ZrAgZn2 (F-43m) / HSE06 hybrid DFT / lowest zone-centre optic mode frequency (negative when imaginary): 131.4 cm^-1
CdHgZn6S8 (P3m1) / PET-MAD-S 1.6 (machine-learned potential) / elastic stiffness c44: 21.07 GPa / Poisson's ratio from the Hill-averaged bulk and shear moduli: 0.332 / v_L (polycrystal): 4.692 km/s / shear sound speed (polycrystalline): 2.356 km/s / Debye temperature derived from elastic moduli: 285.0 K
2H-tungsten ditelluride, +0.8% strain applied along the [0001] axis / vdW-DF-cx / calculated smallest valence-to-conduction band gap at the same k-point: 1.038 eV
Al2 In3 P5 (No. 119), +1% isotropic strain within the (001) plane / rVV10 / cell volume per atom: 24.5 Å³ per atom
Mg₃BN₃ (magnesium boron nitride) (No. 194), +1.5% strain applied along the [1-100] axis / r2SCAN meta-GGA / cell volume per atom: 12.4 Å³ per atom [expt.: unstrained Mg3BN3 (P63/mmc): volume = 12.46 Å³/atom (diffraction)]
W3Mo3Ru2 (P-4m2) / SOGGA / cell volume per atom: 15.0 Å³ per atom
Ca1 Se1 Sn1 Te1 (No. 25) / DFT-LDA / calculated band-gap energy: 0.36 eV
Al3 Au1 Ca3 Ge2 (No. 189) / HSE06 hybrid DFT / average DOS within approximately ±0.2 eV of the Fermi level: 0.114 states/eV per atom